Simulation summary

When IrNi2CuAl4 (Pmm2) is calculated with MN12-L, the density of states within about 0.4 eV of the Fermi level is 0.306 states/eV per atom. We ran r2SCAN on Se substituting for I in FrIBrCl (R3m) (1 in 8) and found that its lattice constant a is 6.570 Å, its lattice constant c is 12.70 Å, its mean distance from the doped site to its 2 nearest neighbours is 2.490 Å and its change in volume per atom is -0.963 %. When FeCoNi6 (Fm-3m) is calculated with r²SCAN+rVV10, the volume is 10.6 Å³ per atom. When NbRhPt3(001) surface (Cmcm) (3.9 Å thin film) is calculated with r²SCAN+SOC, the work function is 5.12 eV. We ran PBEsol on the neutral point defect v(V) in VCr4Al (F-43m) (relative to the pure elements, supercell of 24 atoms) and found that its formation energy is 4.86 eV. When the point defect Ni(Co) (11-fold site) in CaCo6As4 (P-6m2) (1 out of 18) is calculated with PBEsol, the substitution energy is -0.04 eV. When a 2D sheet of WMoS3Se (Pmc2_1) (1L nanosheet) is calculated with mTASK (remark: doubtful), the electron affinity is 3.83 eV. We ran MACE-MPA-0 (machine-learned potential) on Ta6NbCo6 (R-3m) and found that its lowest optical phonon at the zone centre (negative if imaginary) is 53.98 cm⁻¹. When Mo2Re2S5Te2Se (Pm) is calculated with vdW-DF2 (remark: doubtful: it includes the strain energy of another functional's geometry), the energy of mixing from Mo2Re2S5Te3 and Mo2Re2S5Se3 in the Pm structure is -5.522 meV/atom. We ran HISS+SOC on SbTeCl (P3m1) and found that its computed smallest direct gap is 1.444 eV. We ran PET-MAD-S 1.6 (machine-learned potential) on CsRb2Ag3BiSb (R3m) and found that its volume is 35.6 Å³ per atom. We ran r²SCAN+SOC on the neutral point defect V(Pt) in HfPtGa6 (R-3m) (32-atom simulation cell) and found that its density of states within about 0.4 eV of the Fermi level is 0.326 states/eV per atom. When NdTlMo2O8 (P4/nnc) is calculated with HSE06, the computed gap between filled and empty levels is 4.575 eV and the largest spin moment on one atom is 2.821 μB. We ran PBEsol on the neutral point defect V(La) in La2PdAgGe2 (P-6m2) (24-atom simulation cell) and found that its density of states within about 0.4 eV of the Fermi level is 0.728 states/eV per atom. We ran LDA on MnIr3 (Pm-3m) and found that its density of states within about 0.2 eV of the Fermi level is 0.974 states/eV per atom, its mean Fermi velocity is 4.272 10⁵ m/s, its spin polarisation near the Fermi level is 37.35 % and its largest spin moment on one atom is 2.148 μB. We ran HSE06 on a neutral Zr-on-Ge antisite in Zr5Ge3N (P63/mcm) (36-atom cell, from the pure elements) (remark: doubtful: it includes the strain energy of another functional's geometry) and found that its formation energy is 3.92 eV. When the point defect Si(As) in cobaltite (CoAsS) (1 out of 8) is calculated with PBEsol, the computed widest gap near the Fermi level is 0.666 eV and the computed gap between filled and empty levels is 0.000 eV. When undoped CoAsS (cobaltite, Pca21) is measured, the band gap is 0.6 eV (298 K). We ran r2SCAN on SrMg2AuGa (I4mm) and found that its lattice constant a is 4.498 Å, its lattice constant c is 11.81 Å, its density is 5.600 g/cm³, its mean distance to the nearest neighbour is 2.827 Å and its shortest distance between two atoms is 2.585 Å. When Cd substituting for Sc in orthorhombic LaScO3 (Pnma) (1 in 8) is calculated with r²SCAN50, the computed widest gap near the Fermi level is 5.179 eV, the computed gap between filled and empty levels is 3.140 eV, the net spin moment of the cell is 1 μB and the largest spin moment on one atom is 0.266 μB. When undoped LaScO3 (Pnma) is measured, the band gap is 6.0 eV (onset of optical conductivity). We ran r2SCAN on Y2PtIn (P4/mmm) and found that its formation energy is -0.97 eV per atom. We ran HISS on Ba2Sr3Ca (Amm2) and found that its transverse speed of sound in a polycrystal is 1.381 km/s and its elastic Debye temperature is 117.4 K. When hexagonal close-packed Li is calculated with PBEsol, the density of states within about 0.4 eV of the Fermi level is 0.481 states/eV per atom. When Ru3Co2Al5 (P2/m) is calculated with revTPSS (remark: doubtful: it includes the strain energy of another functional's geometry), the formation energy is -0.62 eV per atom. When a neutral Sb vacancy (site 1 of 3) in In4Ga3Sb7 (R3) (28-atom cell, from the pure elements) is calculated with r²SCAN+D3(BJ), the formation energy is 2.77 eV. We ran r2SCAN on Zn4AlIn3N4O4 (P1) and found that its volume is 13.0 Å³ per atom. When a (10-10)-cut slab of MgSc3In2 (roughly 9 Å in thickness, a {211} face of the cubic parent, outermost indium substituted with gallium) is calculated with HSEsol, the work function is 3.64 eV. When Cs6Pt3CP5 (P1) (near configuration) is calculated with PBEsol, the interaction energy of the pair (negative for attraction) is -1.994 eV. When the (001) surface of V (Fd-3m) (4.6 Å film) is calculated with TM, the density of states within about 0.2 eV of the Fermi level is 1.463 states/eV per atom. We ran r2SCAN on Mg3Ru(100) surface (I4/mmm) (10.2 Å thin film) and found that its mean distance to the nearest neighbour is 2.735 Å and its shortest distance between two atoms is 2.556 Å. When ScAuAl (P-62c) is calculated with HSE06, the density of states within about 0.4 eV of the Fermi level is 0.333 states/eV per atom. We ran PBEsol on the neutral point defect V(Ge) (next to 1 Ge, 1 Si and 2 Sn) in ordered Sn0.3Ge0.3Si0.4 (Cm) (relative to the pure elements, supercell of 30 atoms) and found that its formation energy is 1.84 eV. When the (10-10) surface of Mg3PtGa3Ge2 (P-62m) (17.5 Å film) is calculated with HSE06 (remark: doubtful: it includes the strain energy of another functional's geometry), the surface energy is 0.81 J/m².